Computed values

Formula, Space group, Case, experiment, Method, Result
monoclinic Cu2SiS3, "Cc, No. 9", -, band gap = 2.56 eV (powder), HSE06 hybrid DFT, theoretical bandgap 2.48 eV
SnNbHf, "I4/mmm, No. 139", "(0 0 1) surface, 7.6 Å thick film", -, r2SCAN+rVV10, vacuum work function 3.95 eV